Simulation summary

Crystal; Space group; System; Functional; Remark; Calculated band-gap energy [eV]; observed
monoclinic TaInO4; -; -2% biaxial strain in the (010) plane; HSE06; -; 5.39; -
C7H5NO5; P-1; +1.6% biaxial strain in the (100) plane; r2SCAN+D3(BJ); -; 2.70; -
SbSeI; #186; -; GW (G0W0@PBE); -; 1.63; SbSeI (SbSI type, Pnma): band gap = 1.61 eV
Zr2Te; Cmcm; +3% biaxial strain in the (010) plane; HSE06; -; 0.00; -
LiSrAs; #194; -; HSE06; -; 1.91; -
paratellurite (TeO2); -; -1% uniaxial strain along [001]; TM; -; 3.03; unstrained TeO2 (P43212): band gap = 3.69 eV (powder, 295 K, diffuse reflectance)
Cu2InAlSe4; C2; -; PBEsol; -; 0.28; -
Cu2Fe; #69; +1.5% biaxial strain in the (001) plane, other dimensions held; PBEsol+DMFT; not the ground state; 0.00; -